Calculated properties

URh2B2C (I4/mmm, #139) / LDA / TDDFT absorption depth at 30.4 nm: 15.8 nm / TDDFT absorption depth at 58.4 nm: 6.2 nm / reflectance at a wavelength of 30.4 nm from time-dependent density functional theory: 2.07 % / reflectance at a wavelength of 58.4 nm from time-dependent density functional theory: 16.6 %
HgNbTe2 (P-6m2) / r2SCAN+rVV10 / E$_{form}$: -0.37 eV atom⁻¹
tetragonal Sr$_{2}$Nb$_{5}$O$_{9}$ (No. 123) / r2SCAN+rVV10 / net spin moment: 0.00 Bohr magnetons per atom
monoclinic SnI$_{2}$O$_{6}$F$_{2}$ (No. 4) / crystal optics for second-harmonic generation (r2SCAN's bands, shifted to HSE06's gap) / shortest wavelength generated by phase-matched frequency doubling: 254 nm / birefringence value (Δn) at λ = 800 nm: 0.248 / birefringent walk-off at the best phase-matching orientation for a 800 nm pump: 5.4 °
Pd3Pb2Se2 (R-3m) / PBEsol / ρ(300 K) for 8 nm × 8 nm wire: 132.9 uOhm cm
CuC6N4H8 (Fdd2) / r²SCAN / average volume per atom: 10.1 Å3/atom; vs measured: volume = 10.24 Å³/atom (296 K, diffraction)
orthorhombic Be$_{3}$Si$_{2}$B$_{2}$O$_{10}$ (No. 60) / HSE06 / theoretical minimum direct band gap: 8.13 eV
hexagonal Pa$_{14}$Ni$_{8}$Cu$_{42}$Al (No. 174), wavelength: 633, thickness: 10 / r2SCAN, for the best-conducting or the mean polarisation (remark: above a zero of ε1 at 1.03 eV that is too damped to count) / lowest plasmon resonance energy (max-conductivity or avg. polarization): 14.97 eV
RbAlTiO4 (Pna21) / r²SCAN / E$_{form}$: -3.05 eV atom⁻¹
monoclinic tin niobate (No. 15) / r2SCAN, averaged at 300 K / ⟨m$_{h}$*⟩: 1.06 m₀
monoclinic AgCuSnS$_{3}$ (No. 9) / r²SCAN / E$_{form}$: -0.37 eV atom⁻¹
rhombohedral KTa$_{3}$S$_{6}$ (No. 155) / r2SCAN+rVV10 / minimum plasma frequency over polarization directions: 0.13 eV / solar absorption efficiency of a flat surface: 73 % / Q$_{LSP}$ (−ε′/ε″) at 633 nm: 0.00 / reflectivity at 633 nm: 21 %